We ran DFT (PBEsol) on beta-MnB and found that its a-axis lattice constant is 5.360 Å, its unit-cell parameter b is 2.961 Å and its c-axis lattice parameter is 4.067 Å. As measured, MnB (Pnma) has a = 5.563, b = 2.977, c = 4.147 Å (300 K, diffraction, on the paper's own axes). We ran B3LYP on CaTaO2N (Pmc2_1, no. 26) and found that its calculated smallest direct gap is 3.38 eV. Measurements on CaTaO2N (Pnma) find an optical gap of 2.4 eV (powder, diffuse reflectance onset). When Fe2BP3O12 (P63/m) is calculated with r²SCAN+rVV10, the formation energy per atom is -2.27 eV/atom. We ran DFT (PBE) on Zn2P2S6 (C2/m, no. 12) and found that its formation energy per atom is -0.41 eV/atom. We ran RPBE on Heusler Co2FeGa and found that its Co spin moment is 1.24 μB and its Fe spin moment is 2.82 μB. When Li2O (Fm-3m) is calculated with vdW-DF3-opt2, the C33 is 210 GPa, the C44 is 61.0 GPa and the C66 is 61.0 GPa. In experiments on Li2O (Fm-3m), the C44 is 59 GPa (300 K, inelastic neutron scattering). When LiCuVO4 (Imma) is calculated with RPBE (remark: it relaxed far from the starting structure), the low-frequency dielectric constant is 10.0. Experiment gives it a static permittivity of 7.4 (single crystal, along a, 2 K, linear background of quasi-static polarisation loops). We ran HSE06+D3 on marcasite-type FeSe2 and found that its C33 is 243 GPa, its C44 is 80.4 GPa and its C66 is 132 GPa.